Simulation summary

formula  symmetry  lab value  method  refractive index (RI)  linear birefringence
Ti2NbO2N3  Cmcm  -  r²SCAN, of the electrons alone, at long wavelengths  3.049  0.807
K3TmV2O8  P-3m1  -  r²SCAN, of the electrons alone, at long wavelengths  1.779  0.008
Li5Nb5W3O24  R3  -  r²SCAN, of the electrons alone, at long wavelengths  2.256  0.059
monoclinic F1 O2 V1  No. 9  -  r²SCAN, of the electrons alone, at long wavelengths  2.186  0.482
monoclinic Nb2 O1 Rb2 Se5  No. 4  -  r²SCAN, of the electrons alone, at long wavelengths  2.394  0.698
PbLaLuS4  Pnma  -  r²SCAN, of the electrons alone, at long wavelengths  2.699  0.072
Rb2BeSe2  Ibam  -  r²SCAN, of the electrons alone  1.951  0.130
trigonal F6 Hf1 Na2  No. 150  -  r²SCAN, of the electrons alone, at long wavelengths  1.392  0.013
orthorhombic Ge1 Os1 S1  No. 31  -  PBEsol, of the electrons alone  4.355  0.622
orthorhombic O3 Ra1 Si1  No. 36  -  r²SCAN, of the electrons alone, at long wavelengths  1.696  0.021
NiHfS2  P3m1  -  r²SCAN, of the electrons alone, at long wavelengths  4.357  0.654
Cs2PoSeS  Imm2  -  PBEsol, of the electrons alone, at long wavelengths  2.614  1.109
orthorhombic Mg1 O3 Si1  No. 60  size of the birefringence 0.01 (protoenstatite, at 589 nm); Mg1 O3 Si1 (clinoenstatite): refractive index 1.66 (at 589 nm, single listed index)  r²SCAN, of the electrons alone, at long wavelengths  1.638  0.004
hexagonal B1 N1  No. 194  refractive index 1.8 (hexagonal), size of the birefringence 0.9 (hexagonal layered (hBN), single crystal, at 250 nm, optically negative, imaging spectroscopic ellipsometry)  r²SCAN, of the electrons alone, at long wavelengths  1.924  0.492
orthorhombic Cl1 F1 H1 Rb1  No. 31  -  r²SCAN, of the electrons alone, at long wavelengths  1.446  0.028
rhombohedral Na5 O12 P3 Si1  No. 155  -  r²SCAN, of the electrons alone, at long wavelengths  1.561  0.006